Computed values

WMo (space group Cmmm) by PW91 -> N(E) within ~0.2 eV of EF 0.545 states/eV per atom
GaPSe4 (space group I-4) by PBE -> V/N 27.9 Å³ per atom
LaIrP (space group I41md), (110) surface, 4.4 Å film by PBE -> N(E) within ~0.2 eV of EF 0.579 states/eV per atom
CsCl-type RhSc, neutral rhodium-on-scandium antisite defect, 32-atom cell by PBEsol (remark: doubtful: the moment doesn't fit the electron count, so bands are partly filled on this k-mesh) -> total spin moment per cell 1.567 μB, maximum site-projected spin moment 0.336 μB
NbN (space group Fm-3m) by PBE -> a 4.420 Å, theoretical density 8.224 g/cc, average nearest-neighbor distance ⟨dNN⟩ 2.210 Å, average distance from Nb to its 6 nearest neighbors 2.210 Å; vs experiment: a = 4.4 Å (fcc), density = 8.47 g/cm³ (fcc)
PtSnS2Se2 (space group P3m1), bismuth incorporated on the platinum sublattice (site 2 of 2), 16.7% Bi by r2SCAN+D3(BJ) -> a 3.701 Å, c-axis lattice parameter 23.32 Å, avg. dopant–NN distance (6 neighbors) 2.762 Å, relative change in mean atomic volume 2.141 %
GeSi3C (space group Cm), (010) surface, 7.1 Å film by PBEsol -> surface energy 1.35 J/m^2
YScO3 (space group C2/m), (100) surface, 11.6 Å film by SevenNet-l3i5 (machine-learned potential) -> surface energy 0.84 J/m^2
TiSi, (010) film, about 8 Å thick, with Hf for the outermost Ti by PW91 -> N(E) within ~0.2 eV of EF 0.682 states/eV per atom
Cd4BeSe2Te3 (space group Cm) by r²SCAN -> V/N 29.8 Å³ per atom
Ga2Te5 (space group I4/m), Sn substituting for Ga, 1 in 8 by LDA -> calculated widest DOS gap near the Fermi level EF 0.208 eV, calculated occupied-unoccupied gap 0.000 eV; vs experiment: Ga2Te5 (I4/m): smallest direct gap = 1.36 eV (film, optical absorption corrected for scattering)
Zn5S2Se2Te (space group Imm2), (100) surface, 8.0 Å film by r²SCAN -> average nearest-neighbor distance ⟨dNN⟩ 2.365 Å, separation of the film's two opposite outermost atomic planes 7.087 Å, shortest interatomic contact 2.277 Å
Mo2WNbS8 (space group Pmm2), vanadium incorporated on the molybdenum sublattice (site 1 of 2), 1 in 4 by MACE-MPA-0 (machine-learned potential) (remark: doubtful: it includes the strain energy of another functional's geometry) -> energy of substitution 0.17 eV
Li2Mo6P3Cl3 (space group Pm) by PBE+D3(BJ) -> a 7.998 Å, cell length b 4.383 Å, c-axis lattice parameter 8.173 Å, theoretical density 5.165 g/cc, average nearest-neighbor distance ⟨dNN⟩ 2.500 Å, angle β between the conventional lattice vectors a and c 117.7 deg
Sn2CuAu (space group P-3m1), (10-10) surface, 3.7 Å film by optB88-vdW (remark: doubtful) -> N(E) within ~0.2 eV of EF 0.532 states/eV per atom
Ga4TeSeS2 (space group R3m), neutral sulfur-on-selenium antisite defect, 32-atom cell, from the pure elements by PBE+D3(BJ) -> formation energy -0.29 eV